DFT results

## KCaI3 (space group R-3c)
r2SCAN+rVV10 results
formation energy: -1.75 eV/atom

## SrAuAl (space group Pnma)
isotropic Eliashberg theory in r2SCAN results
superconducting temperature by isotropic Eliashberg theory in r2SCAN: 0.0 K

## thorium titanate (space group P-31m)
HSE06 results
theoretical least direct gap: 4.96 eV

## Rb4Na2Zn2O5 (space group C2/m)
r2SCAN+rVV10 results
density: 4.10 g/cm³
energy above competing phases: 14 meV/atom
cohesive energy: 3.24 eV/atom

## AlSn2TaO6 (space group R3), temperature: 300, carriers: holes, doping: 19
r2SCAN results
mobility of holes at 300 K by AMSET along the second-best axis: 43 cm²/(V s)
share of polar phonons in the pure crystal's scattering of holes at 300 K: 92 %
rate at which polar phonons scatter holes in the pure crystal at 300 K: 47.5 per ps
mobility with 10¹⁹ holes per cm³ at 300 K by AMSET: 48 cm²/(V s)
conductivity with 10¹⁹ holes per cm³ at 300 K by AMSET: 77 S/cm
holes' deformation potential: 1.4 eV

## double perovskite Ba<sub>2</sub>DyTaO<sub>6</sub> (space group I4/m)
PBEsol, quasi-harmonic to first order results
mean linear thermal expansion at 300 K by PBEsol: 9.5 10⁻⁶/K
mean Grüneisen parameter at 300 K by PBEsol: 1.75
thermal expansion along a at 300 K by PBEsol: 17.7 10⁻⁶/K
thermal expansion along b at 300 K by PBEsol: 17.7 10⁻⁶/K
thermal expansion along c at 300 K by PBEsol: -6.9 10⁻⁶/K

## NiAs-type beryllium telluride (space group P6<sub>3</sub>/mmc), (11-20)-oriented surface
r2SCAN results
work function: 5.91 eV

## Na<sub>4</sub>TiS<sub>4</sub> (space group Pnma)
r2SCAN+rVV10 results
density: 2.20 g/cm³
energy above competing phases: 18 meV/atom
cohesive energy: 3.85 eV/atom

## NaPbP (space group P6<sub>3</sub>mc)
r2SCAN results
static dielectric constant: 14.9

## Hf3B2N2 (space group P-6m2)
r2SCAN results
net magnetic moment: 0.00 μB/atom

## GaTeI (space group P21/c)
rev-vdW-DF2 results
density: 5.10 g/cm³
energy above competing phases: -27 meV/atom
experimental value: GaTeI (phase not stated): density = 4.75 g/cm³

## MgHfF<sub>6</sub> (space group R-3)
r2SCAN+rVV10 results
net magnetic moment: 0.00 μB/atom

## KCu3S2 (space group C2/m)
r2SCAN, of the electrons alone, at long wavelengths results
refractive index: 2.680
birefringence: 0.574

## KFeZnAs<sub>2</sub> (space group I-4m2)
r2SCAN results
net magnetic moment: 0.00 μB/atom

## CsI<sub>2</sub>F (space group P4/mmm)
G0W0 from r2SCAN (with r2SCAN's spin-orbit coupling added) results
theoretical least direct gap by G0W0 with spin-orbit coupling: 3.09 eV
theoretical excess of the least direct gap over the band gap by G0W0 with spin-orbit coupling: 0.00 eV

## BaIrAs (space group P6<sub>3</sub>/mmc)
r2SCAN+rVV10 results
density: 8.95 g/cm³
energy above competing phases: 161 meV/atom
cohesive energy: 5.05 eV/atom
states at Fermi level: 0.84 per eV per atom

## NiSe (space group R3m)
r2SCAN+rVV10 results
volume: 15.7 Å³/atom
experimental value: NiSe (P63/mmc): volume = 15.51 Å³/atom (diffraction)

## MgBeSi (space group P63/mmc)
r2SCAN results
phonon-limited resistivity at 300 K: 26.0 μΩ cm

## RhAsS (space group P2<sub>1</sub>3)
G0W0 from r2SCAN results
least direct gap by G0W0 from r2SCAN: 2.17 eV
excess of the least direct gap over the band gap by G0W0 from r2SCAN: 0.30 eV

## Na<sub>2</sub>CdCl<sub>4</sub> (space group Pbam)
r2SCAN+rVV10 results
formation energy: -1.84 eV/atom

## NbWB<sub>2</sub> (space group Amm2)
r2SCAN results
formation energy: -0.64 eV/atom

## Y<sub>8</sub>B<sub>9</sub>F<sub>8</sub> (space group Amm2)
r2SCAN+rVV10 results
net magnetic moment: 0.00 μB/atom

## AgNbS<sub>2</sub> (space group P6<sub>3</sub>/mmc)
r2SCAN+rVV10 results
volume: 17.4 Å³/atom

## Ba4N2HI (space group R-3m)
r2SCAN+rVV10 results
density: 5.36 g/cm³
energy above competing phases: 16 meV/atom
cohesive energy: 3.79 eV/atom